## Hf2SnO [Fdd2], at 6 GPa
hybrid DFT (HSE06) results
V/N: 17.5 Å³ per atom

## Pb5HgSe6 [C2/m], -0.75% biaxial strain in the (001) plane
GFN1-xTB (tight binding) results
V/N: 25.4 Å³ per atom

## strontium nickelate [P63mc]
DFT-PBEsol results
V/N: 11.9 Å³ per atom

## WGa8 [I4/mmm]
hybrid DFT (HSE06) results
V/N: 16.7 Å³ per atom

## D022 vanadium trialuminide
DFT (r2SCAN) results
V/N: 14.4 Å³ per atom

## TiCoCuAl [F-43m]
DFT (r2SCAN) results
V/N: 12.7 Å³ per atom

## SrMgAg2In2 [P-3m1]
MS1 results
V/N: 24.8 Å³ per atom

## AgCNS [C2/c], -0.5% equibiaxial strain in (100)
DFT-PBEsol results
V/N: 17.3 Å³ per atom
experiment: unstrained AgCNS (C2/c): volume 17.71 Å³/atom (diffraction)

## Ag4Pb [C2/m]
r2SCAN+SOC results
remark: doubtful: the cells may differ in a second way, such as a distortion that only some of them made, so their differences needn't come from the stated change
V/N: 19.6 Å³ per atom

## Ag3Ge [P63/mmc]
DFT (r2SCAN) results
V/N: 17.4 Å³ per atom

## Ir3Co [I4/mmm], -1% strain applied along the [001] axis
MACE-MPA-0 (machine-learned potential) results
V/N: 13.6 Å³ per atom

## Mn3FeB3C [Pm], +0.8% equibiaxial strain in (001)
PET-OMat-S (machine-learned potential) results
V/N: 8.2 Å³ per atom

## Zr3TiC2Sn2 [P3m1], +2.4% strain applied along the [11-20] axis
DFT-PBEsol results
V/N: 17.0 Å³ per atom

## Fe5CoNi [Cm], -1.5% biaxial strain in the (100) plane
MEAM (force field) results
V/N: 11.5 Å³ per atom

## SrCuSeF [P4/nmm]
hybrid DFT (HSE06) results
V/N: 18.5 Å³ per atom
experiment: volume 18.25 Å³/atom (diffraction)

## tetraarsenic trisulfide [R-3m]
r2SCAN+rVV10 results
V/N: 21.5 Å³ per atom
experiment: As4S3 (Pnma): volume 26.28 Å³/atom (diffraction)

## Sr2Au3AlGe4 [P-4m2], -0.8% strain applied along the [001] axis
SevenNet-0 (machine-learned potential) results
V/N: 22.0 Å³ per atom

## In3Al2As2Sb3 [Cm], +2% equibiaxial strain in (001)
DFT-PBEsol results
V/N: 30.3 Å³ per atom

## C7H4F2Se [P21/m], at 1 GPa
r2SCAN+D3(BJ) results
remark: doubtful: the cell isn't fully relaxed
V/N: 12.4 Å³ per atom

## MgPd2Ga [Fm-3m]
hybrid DFT (HSE06) results
V/N: 15.0 Å³ per atom

## lakargiite (calcium zirconate), at 12 GPa
DFT (r2SCAN) results
V/N: 12.1 Å³ per atom
experiment: CaZrO3 (Pnma) at ambient pressure: volume 12.87 Å³/atom (diffraction)

## BiAlO3 [P21/m]
MACE-MPA-0 (machine-learned potential) results
V/N: 13.9 Å³ per atom

## A15 niobium
DFT (r2SCAN) results
V/N: 18.5 Å³ per atom
experiment: Nb (Im-3m): volume 18.56 Å³/atom (diffraction)

## W3Nb [Cmcm]
DFT-PBEsol results
V/N: 16.1 Å³ per atom

## CrMn2Pt [Fm-3m]
MS-B86bl results
remark: doubtful
V/N: 14.4 Å³ per atom

## Cd2Mg3Se5 [I-4m2]
DFT (r2SCAN) results
V/N: 27.3 Å³ per atom

## InGa3AlSb5 [Cm]
DFT (LDA) results
V/N: 29.3 Å³ per atom

## Rh10SnGe5 [Pm], -1.5% equibiaxial strain in (001)
DFT (r2SCAN) results
V/N: 14.3 Å³ per atom

## ScSb3Se6 [R-3m], +0.5% equibiaxial strain in (0001)
rev-vdW-DF2 results
V/N: 26.7 Å³ per atom

## Ge2SeTe [Pmn21]
rev-vdW-DF2 results
V/N: 25.9 Å³ per atom

## PbGeSi4N8 [I-4]
MACE-MPA-0 (machine-learned potential) results
V/N: 11.3 Å³ per atom

## SbAlCl6 [C2/m]
PET-OMat-S+D3(BJ) (machine-learned potential) results
V/N: 29.9 Å³ per atom